Calculated properties

crystal & space group & experimental value & theory & remark & result \\
\hline
Li2MgGeO4 & P2/c & - & DFT-r2SCAN & - & optical permittivity ε_opt 3.28; lowest Γ-point optical vibrational wavenumber 149 cm^-1; highest phonon frequency at Γ with the non-analytical term correction 773 cm^-1; ω_min of the polar optical modes 149 cm^-1; Δn(0) 1.49 \\
CaPa₂N₄ (calcium protactinium nitride) & Pnma & - & DFT-HSE06 & - & calculated band gap Eg 2.78 eV \\
InI (indium iodide) & Cmcm & density = 5.32 g/cm³ (orthorhombic, 298 K), cohesive energy = 2.35 eV per atom & r2SCAN+rVV10 & - & theoretical density 5.58 g/cm^3; energy relative to competing phases -50 meV atom⁻¹; energy of cohesion 2.57 eV/atom \\
TbZrSb & I4/mmm & ordered moment = 5.6 μB (powder, for Tb, 2 K, neutron diffraction) & DFT-r2SCAN & 4f moments left out; the magnetic order is undecided & maximum on-site magnetic moment 0.04 Bohr magnetons; magnetisation μ0M 0.03 T; absolute value of the spin polarization at EF 9 %; energy advantage of parallel spin alignment over the best alternative arrangement -1 meV per magnetic atom \\